GdNiGe (P63/mmc) was studied in PBEsol+DMFT, where its largest lasting moment of a d shell in the paramagnet equals 0.088 μB, its largest instantaneous moment of a d shell equals 1.023 μB and its mass enhancement of the quasiparticles equals 1.227. ScN (P4_2/mnm, no. 136) was studied in DFT-r2SCAN, where its volume equals 14.9 Å³ per atom. In experiments on ScN (Fm-3m), the volume is 10.94 Å³/atom (diffraction). Within rev-vdW-DF2, WMoAs2Br2 (P3m1, no. 156) is found to have a computed band gap of 0.52 eV. trigonal BaSi2 (P-3m1, no. 164) was studied in DFT-r2SCAN, where its density of states within about 0.4 eV of the Fermi level equals 0.295 states/eV per atom. Within PET-OMat-S (machine-learned potential), MoCo2Ga (I4/mmm, no. 139) is found to have a formation energy of -0.09 eV per atom. Within optB88-vdW, CoPdPt6Ge4 (Pm, no. 6) (remark: doubtful: it includes the strain energy of another functional's geometry) is found to have a formation energy of -0.25 eV per atom. Within DFT-PBEsol, TiNiPt2AlGa (Pmm2, no. 25) ((2,2) superlattice) is found to have a density of states within about 0.4 eV of the Fermi level of 0.673 states/eV per atom. Within MACE-MPA-0 (machine-learned potential), InGaP2 (P-42_1m, no. 113) ((2,2) superlattice) is found to have a volume of 24.9 Å³ per atom. Within DFT-r2SCAN, GaVO4 (P2/c, no. 13) is found to have a density of 5.286 g/cm³, a mean distance to the nearest neighbour of 1.815 Å, a lattice constant a of 4.445 Å, a lattice constant b of 5.470 Å, a lattice constant c of 4.773 Å and a β of the conventional cell of 90.52 °. Within DFT-PBEsol, U2SOTe2 (P2_1/m, no. 11) ((2,2) superlattice) is found to have a mean distance from O to its 4 nearest neighbours of 2.282 Å and a mean distance from S to its 4 nearest neighbours of 2.696 Å. Within rev-vdW-DF2, Pd3Cd (P6_3/mmc, no. 194) (remark: doubtful: it includes the strain energy of another functional's geometry) is found to have a formation energy of -0.23 eV per atom. Within DFT-r2SCAN, Ru2SiGe (R-3m, no. 166) ((4,4) superlattice) is found to have a formation energy of -0.42 eV per atom.